Computed values

DFT-LDA predicts that MgCd$_3$SeTe$_2$S (#6) has a volume per atom of 29 Å^3/atom. r²SCAN+D3(BJ)+SOC predicts that Y$_3$PdCu$_2$ (#123) has a volume per atom of 21 Å^3/atom. rVV10 gives Bi$_4$Te$_4$SeS (#10) a volume per atom of 33 Å^3/atom. GFN1-xTB (tight binding) gives InAl$_2$PAs$_2$ (#156) (+2% uniaxial strain along [0001]) a volume per atom of 23 Å^3/atom. r2SCAN meta-GGA predicts that Ga2SbAs (R3m) (4 + 4 superlattice) has a volume per atom of 26 Å^3/atom. HSE06 hybrid DFT predicts that PdGaO2 (R-3m) has a volume per atom of 11 Å^3/atom. AM05 gives SrV$_2$O$_6$ (#12) a volume per atom of 15 Å^3/atom. Experimentally, SrV2O6 (Pnma) has a volume of 12.49 Å³/atom (diffraction). DFT (PBEsol) predicts that Zn$_4$SeSPo$_2$ (#82) has a volume per atom of 25 Å^3/atom.